Simulation summary

PET-OMat-S (machine-learned potential) predicts that Pd3NiGe4 (space group Pm) (remark: without LO-TO splitting) has a highest-frequency Γ mode without LO–TO splitting of 238 cm⁻¹.
PET-MAD-S 1.6 (machine-learned potential) predicts that Hf3O8Zr (space group Pmm2) (-1% strain applied along the [001] axis) has an average volume per atom of 11.1 Å³/atom.
DFT-PBEsol predicts that NiSi (space group P63/mmc) has a D_calc of 5.789 g cm⁻³, a nearest-neighbor distance averaged over all atoms of 2.333 angstrom, a lattice constant a of 3.480 angstrom, a lattice parameter c of 4.747 angstrom and a min. NN distance for Ni of 2.333 angstrom. In the lab, NiSi (B31 (MnP type), Pnma) shows a density of 5.86 g/cm³.
DFT-r2SCAN gives NiPdSi2 (space group P21) a formation energy per atom of -0.28 eV/atom.
LDA+U predicts that rutile O2V (collinear AFM, moments changing sign from one (001) plane to the next) has a net magnetic moment μ of 0.00 μB/atom.
DFT-PBEsol predicts that InAl3N4 (space group P3m1) (at 8 GPa) has an average volume per atom of 11.2 Å³/atom.
DFT (LDA) gives L12 FeNi3 (space group Pm-3m) (remark: doubtful) a mean Fermi speed of 2.869 10⁵ m/s.
DFT-PBE gives BaCaHf2O6 (space group I-42m) a conduction-band effective mass of 0.90 m0.
DFT (LDA) predicts that C2NbSi (space group P-4m2) has an average volume per atom of 12.0 Å³/atom.
LAK predicts that Ge3N8Si3 (space group P-6) has a calculated smallest direct gap of 4.186 eV.
DFT-PBEsol gives F2Zn (space group Fm-3m) (under an applied pressure of 2.5 GPa) an average volume per atom of 10.2 Å³/atom. In experiments on F2Zn (P42/mnm) at ambient pressure, the volume is 11.55 Å³/atom (diffraction).
DFT-PBE gives AlAsGaSb (space group Pmm2) a formation energy per atom of -0.27 eV/atom.
PET-OMat-S (machine-learned potential) predicts that CrLi2O3 (space group Cc) has an average volume per atom of 8.5 Å³/atom.
MACE-MPA-0 (machine-learned potential) gives InO6Pb2Sb (space group P4/mmm) a wavenumber of the lowest-lying optical phonon at the Brillouin zone centre (negative if imaginary) of -124.8 cm⁻¹.
MACE-MPA-0 (machine-learned potential) predicts that Ga4MgO8Zn (space group F-43m) has a formation energy per atom of -2.11 eV/atom.
PBE0+D3(BJ)-ATM gives InN4ScY2 (space group Cm) (+2% (001) biaxial strain) a calculated smallest direct gap of 3.008 eV.
PBE+D3(BJ) gives CaCdF2H2 (space group Cmmm) an average volume per atom of 14.0 Å³/atom.
DFT-PBE predicts that GeO8Si2W (space group P3m1) has an average volume per atom of 20.9 Å³/atom.
MACE-MPA-0+D3(BJ) (machine-learned potential) predicts that vacancy-ordered double perovskite Cl6Cs2Sn has an average volume per atom of 31.2 Å³/atom. Experimentally, it has a volume of 30.78 Å³/atom (diffraction).
WC predicts that Cu2LiRbTe2 (space group P-3m1) has a mh* (harmonic average over directions) of 0.245 m0.
PET-OMat-S (machine-learned potential) gives CdZnO2 (space group Pmc21) an average volume per atom of 14.6 Å³/atom.
DFT-PBE gives Br4CMg4 (space group I4/mmm) (under an applied pressure of 3 GPa) an average volume per atom of 19.2 Å³/atom.
DFT-r2SCAN predicts that cristobalite-type GeO2 (space group P41212) has a shear modulus (VRH average) of 25.77 GPa, an E_VRH of 54.50 GPa, a c11 of 48.89 GPa, a c12 of 2.52 GPa, a c13 of 9.65 GPa and a c33 of 43.19 GPa. In the lab, GeO2 (amorphous) shows a Young's modulus of 43 GPa. In the lab, GeO2 (rutile structure, P42/mnm) shows a shear modulus of 150.8 GPa (298 K, isotropic average).
DFT-PBEsol predicts that Li3LaBi2 (space group P-3m1) (+2% biaxial strain in the (0001) plane) (remark: without LO-TO splitting) has a highest-frequency Γ mode without LO–TO splitting of 336 cm⁻¹.
DFT-PBE gives Ba2O6SnTi (space group P4/mmm) (+1% (001) biaxial strain, out-of-plane dimension fixed) (remark: doubtful) a mh* (harmonic average over directions) of 1.169 m0.
DFT-PBE gives MgO2Zn (space group Pmn21) a shear modulus (VRH average) of 44.63 GPa and an E_VRH of 119.3 GPa.
DFT (LDA) predicts that La2GaAlS6 (space group C2/m) has a D_calc of 4.705 g cm⁻³, a nearest-neighbor distance averaged over all atoms of 2.465 angstrom, a lattice constant a of 11.34 angstrom, a cell length b of 6.448 angstrom, a lattice parameter c of 6.728 angstrom and a ∠(a, c) of the conventional cell of 125.6 °.
DFT-PBEsol gives LaSi2Zn3 (space group P6/mmm) (P6/mmm starting geometry) an average volume per atom of 17.6 Å³/atom.
vdW-DF2 predicts that fluorite-type CoSi2 has a density of states N(E) averaged over approximately EF ± 0.2 eV of 0.401 states/eV per atom and a mean Fermi speed of 6.745 10⁵ m/s.
DFT-PBEsol predicts that LaY (space group R3m) has an average volume per atom of 32.5 Å³/atom.
revTPSS gives 2H-AsGa an average volume per atom of 22.8 Å³/atom. Experiment gives AsGa (F-43m) a volume of 22.59 Å³/atom (diffraction).
SCAN gives Au5Sn (space group R32) a density of states N(E) averaged over approximately EF ± 0.2 eV of 0.279 states/eV per atom.